DFT results

* spinel Tm<sub>2</sub>CdS<sub>4</sub>: HSE06+D3 (remark: 4f levels left out) theoretical energy gap 2.10 eV; vs experimental value: band gap 2.4 eV (spinel)
* cubic HgTe (F-43m, cubic): optB86b-vdW theoretical energy gap 0.00 eV; vs experimental value: band gap 0.0 eV (300 K)
* defect chalcopyrite CdIn<sub>2</sub>Te<sub>4</sub> (I-4, tetragonal), geometry optimized at the r²SCAN+rVV10 level: hybrid DFT (HSE06) theoretical energy gap 1.63 eV; vs experimental value: band gap 1.15 eV (indirect)
* chalcopyrite AgFeSe<sub>2</sub> (I-42d, tetragonal), r²SCAN-relaxed geometry: G0W0@r2SCAN+U theoretical energy gap 1.70 eV; vs experimental value: band gap 0.23 eV (chalcopyrite)
* Gd<sub>2</sub>CuO<sub>4</sub> (I4/mmm, tetragonal): HSEsol theoretical energy gap 2.37 eV; vs experimental value: band gap 1.41 eV (powder, diffuse reflectance)
* orthorhombic perovskite NdScO<sub>3</sub>, r²SCAN-relaxed geometry: HLE17 (remark: 4f levels left out) theoretical energy gap 4.67 eV; vs experimental value: NdScO3 (Pnma): band gap 5.52 eV (film, ellipsometry)
* orthorhombic PdS<sub>2</sub> (Pbca, orthorhombic): rev-vdW-DF2 theoretical energy gap 0.00 eV; vs experimental value: band gap 0.7 eV
* β-NaFeO<sub>2</sub>: HSE06+D3 theoretical energy gap 4.70 eV
* calcite-type GaBO<sub>3</sub>, r²SCAN-relaxed geometry: DD-r2SCANH with spin-orbit coupling theoretical energy gap 7.92 eV
* Magnéli phase V5O9 (P-1): RPBE theoretical energy gap 0.00 eV; vs experimental value: band gap 0.2 eV
* Cs2CdSn3Se8 (P212121): HSE06, corrected for spin-orbit coupling theoretical energy gap 2.27 eV; vs experimental value: band gap 2.16 eV (orthorhombic)
* monoclinic KYbW<sub>2</sub>O<sub>8</sub>: revPBE theoretical energy gap 0.00 eV
* Li<sub>2</sub>WO<sub>4</sub> (R-3, rhombohedral): vdW-DF3-opt2 theoretical energy gap 5.04 eV; vs experimental value: optical gap 4.1 eV (direct-transition Tauc fit, Kubelka-Munk Tauc plot)
* orthorhombic BaZn<sub>2</sub>As<sub>2</sub>, r²SCAN-relaxed geometry: G0W0@PBE theoretical energy gap 0.83 eV; vs experimental value: BaZn2As2 (tetragonal ThCr2Si2-type (beta), I4/mmm): band gap 0.23 eV (ceramic, four-probe dc conductivity)
* Cs2AgSbCl6 double perovskite (Fm-3m): r2SCAN+rVV10, corrected for spin-orbit coupling theoretical energy gap 1.52 eV
* α-cadmium sulfate (Pmn2_1): DFT (LDA) theoretical energy gap 3.49 eV
* CdI2-type MgI2 (P-3m1): optB88-vdW theoretical energy gap 3.44 eV
* rhombohedral Sb<sub>2</sub>Te<sub>3</sub>: DFT (r2SCAN) theoretical energy gap 0.56 eV; vs experimental value: band gap 0.3 eV (tetradymite, 298 K)
* NaH<sub>3</sub>Se<sub>2</sub>O<sub>6</sub> (P2<sub>1</sub>/c, monoclinic): HSEsol theoretical energy gap 5.93 eV; vs experimental value: optical gap 4.95 eV (α, single crystal, 293 K, optical absorption edge)
* Ag2WO4 (Pnn2): vdW-DF-cx theoretical energy gap 1.65 eV; vs experimental value: optical gap 3.22 eV (at an unstated temperature, on a commercial sample)
* LaSbS<sub>2</sub>Br<sub>2</sub> (P2<sub>1</sub>/c, monoclinic): hybrid DFT (HSE06) theoretical energy gap 3.16 eV
* argyrodite-type Ag<sub>7</sub>AsS<sub>6</sub>: HSE06+D3 theoretical energy gap 1.56 eV
* antifluorite Mg<sub>2</sub>Pb, r²SCAN-relaxed geometry: LC-ωPBE theoretical energy gap 3.61 eV
* Ba<sub>3</sub>Dy<sub>2</sub>P<sub>4</sub>S<sub>16</sub> (Pbcn, orthorhombic), r²SCAN-relaxed geometry: CAM-B3LYP (remark: 4f levels left out) theoretical energy gap 6.32 eV
* NiWO<sub>4</sub> (P2/c, monoclinic): revPBE theoretical energy gap 1.22 eV; vs experimental value: band gap 2.97 eV (wolframite)
* β-SeCl<sub>4</sub>: BLYP (remark: it relaxed far from the starting structure) theoretical energy gap 3.15 eV
* InI (Cmcm, orthorhombic): DFT (PBE) theoretical energy gap 1.38 eV
* Ba<sub>2</sub>GdInSe<sub>5</sub> (Cmc2<sub>1</sub>, orthorhombic): r2SCAN0 theoretical energy gap 3.03 eV; vs experimental value: band gap 2.24 eV (diffuse reflectance)
* Cs<sub>2</sub>ZnGe<sub>3</sub>S<sub>8</sub> (P2<sub>1</sub>/c, monoclinic): B3LYP (remark: it relaxed far from the starting structure) theoretical energy gap 3.66 eV; vs experimental value: Cs2ZnGe3S8 (phase not stated): band gap 3.32 eV
* Na<sub>2</sub>CdSnS<sub>4</sub> (C2, monoclinic), geometry optimized at the r²SCAN+rVV10 level: G0W0@r2SCAN theoretical energy gap 3.60 eV
* ZnGa<sub>2</sub>O<sub>4</sub> spinel, r²SCAN-relaxed geometry: r2SCAN with spin-orbit coupling theoretical energy gap 3.23 eV
* iridarsenite (IrAs2) (P21/c), on the r2SCAN structure: r2SCAN0 theoretical energy gap 1.99 eV; vs experimental value: optical gap 1.0 eV (300 K, direct, approximate)